Computed values

Formula, Space group, System, Method, Remark, Result, expt.
wurtzite CdSe, P63mc, -, PET-OMAD-S (machine-learned potential), -, "average κ_L at room temperature 7.677 W/mK; κ_L (⊥ c, 300 K) 7.182 W/mK; lattice thermal conductivity in the c direction at room temperature 8.666 W/mK; average κ_L at room temperature (isotopically pure) 7.883 W/mK", "thermal conductivity 7.498 W/(m K) (295 K, photopyroelectric diffusivity and effusivity), thermal conductivity 6.2 W/(m K) (hexagonal, point group 6mm, single crystal, in the basal plane, 293 K), thermal conductivity 6.9 W/(m K) (hexagonal, point group 6mm, single crystal, along c, 293 K)"
Al2BP3, I-4m2, +1% uniaxial strain along [100], PET-OMat-S (machine-learned potential), -, "average κ_L at room temperature 43.59 W/mK; κ_L (⊥ c, 300 K) 47.62 W/mK; average κ_L at room temperature (isotopically pure) 43.92 W/mK", -
ScInN2, P-4m2, -1.2% uniaxial strain along [001], PET-MAD-S 1.6 (machine-learned potential), -, "average κ_L at room temperature 62.13 W/mK; κ_L (⊥ c, 300 K) 70.43 W/mK; lattice thermal conductivity in the c direction at room temperature 45.52 W/mK; average κ_L at room temperature (isotopically pure) 62.47 W/mK", -
marcasite-type FeSe2, Pnnm, [001] axis strained uniaxially by -2%, PET-OMat-S (machine-learned potential), -, average κ_L at room temperature 27.45 W/mK; average κ_L at room temperature (isotopically pure) 32.96 W/mK, "unstrained FeSe2 (Pnnm): thermal conductivity 7.96 W/(m K) (polycrystal, 99.7% dense, 300 K, less the electrons' part, laser flash)"
CdCl2, R-3m, +2.4% equibiaxial strain in (0001), PET-OMat-S+D3(BJ) (machine-learned potential), -, "average κ_L at room temperature 1.779 W/mK; κ_L (⊥ c, 300 K) 2.314 W/mK; lattice thermal conductivity in the c direction at room temperature 0.709 W/mK; average κ_L at room temperature (isotopically pure) 1.788 W/mK", -
GaAl2N3, I4/mmm, -, PET-OMat-S (machine-learned potential), -, "average κ_L at room temperature 20.57 W/mK; κ_L (⊥ c, 300 K) 22.70 W/mK; lattice thermal conductivity in the c direction at room temperature 16.30 W/mK; average κ_L at room temperature (isotopically pure) 20.68 W/mK", -
RbLuS2, R-3m, -, PET-OMAD-S (machine-learned potential), -, "average κ_L at room temperature 2.914 W/mK; κ_L (⊥ c, 300 K) 3.140 W/mK; lattice thermal conductivity in the c direction at room temperature 2.461 W/mK; average κ_L at room temperature (isotopically pure) 2.927 W/mK", -
InAl2SbAs2, I-4m2, -, PET-OMat-S+D3(BJ) (machine-learned potential), doubtful, "average κ_L at room temperature 20.08 W/mK; κ_L (⊥ c, 300 K) 22.05 W/mK; lattice thermal conductivity in the c direction at room temperature 16.12 W/mK; average κ_L at room temperature (isotopically pure) 20.20 W/mK", -
ZnSe, -, -, PBEsol, -, average κ_L at room temperature 19.07 W/mK; average κ_L at room temperature (isotopically pure) 20.05 W/mK, thermal conductivity 19 W/(m K) (sphalerite)
rock-salt SrS, -, under 2 GPa pressure, PET-OMat-S (machine-learned potential), -, average κ_L at room temperature 13.84 W/mK; average κ_L at room temperature (isotopically pure) 13.96 W/mK, -
alpha-AlF3, R-3c, -3% equibiaxial strain in (0001), PET-OMat-S (machine-learned potential), -, "average κ_L at room temperature 18.82 W/mK; κ_L (⊥ c, 300 K) 16.32 W/mK; lattice thermal conductivity in the c direction at room temperature 23.84 W/mK; average κ_L at room temperature (isotopically pure) 18.82 W/mK", "AlF3 (phase not stated): thermal conductivity 0.31 W/(m K) (cross-plane, 0.194-0.544 um film on sapphire)"
GaN, -, -, PET-MAD-S 1.6 (machine-learned potential), -, "average κ_L at room temperature 215.2 W/mK; κ_L (⊥ c, 300 K) 214.7 W/mK; lattice thermal conductivity in the c direction at room temperature 216.1 W/mK; average κ_L at room temperature (isotopically pure) 291.9 W/mK", "thermal conductivity 2 W/(cm K) (approximate), thermal conductivity 2 W/(cm K) (single crystal, 1e+18 carriers per cm³, in the basal plane, 298 K, n-type, laser flash), thermal conductivity 2 W/(cm K), or 200 W/(m K) (single crystal, 1e+18 carriers per cm³, along c, 298 K, n-type, laser flash)"
zinc-blende BeS, -, -, PBEsol, -, average κ_L at room temperature 183.4 W/mK; average κ_L at room temperature (isotopically pure) 203.6 W/mK, -
wurtzite MgSe, -, -, PET-OMAD-S (machine-learned potential), -, "average κ_L at room temperature 12.13 W/mK; κ_L (⊥ c, 300 K) 11.71 W/mK; lattice thermal conductivity in the c direction at room temperature 12.98 W/mK; average κ_L at room temperature (isotopically pure) 12.75 W/mK", -
T2-MgAl2C2, -, [11-20] axis strained uniaxially by -3%, PET-OMat-S (machine-learned potential), -, "average κ_L at room temperature 17.58 W/mK; κ_L (⊥ c, 300 K) 19.67 W/mK; lattice thermal conductivity in the c direction at room temperature 13.40 W/mK; average κ_L at room temperature (isotopically pure) 18.08 W/mK", -
cubic BAs, F-43m, at 3 GPa, PET-OMat-S (machine-learned potential), -, average κ_L at room temperature 1090 W/mK; average κ_L at room temperature (isotopically pure) 1233 W/mK, BAs (F-43m) at ambient pressure: thermal conductivity 1320 W/(m K) (295 K)